Computed values

DFT (PBEsol) gives L12 NbRu3 an atomic volume of 14.3 A^3/atom.
PET-OMat-S (machine-learned potential) gives BiInP2 (space group Cm) an atomic volume of 26.9 A^3/atom.
DFT (PBEsol) gives Al an atomic volume of 16.2 A^3/atom. When it is measured, the volume is 16.60 Å³/atom (diffraction).
SevenNet-0 (machine-learned potential) predicts that Cr2Nb2C3Si (space group P3m1) has an atomic volume of 11.2 A^3/atom.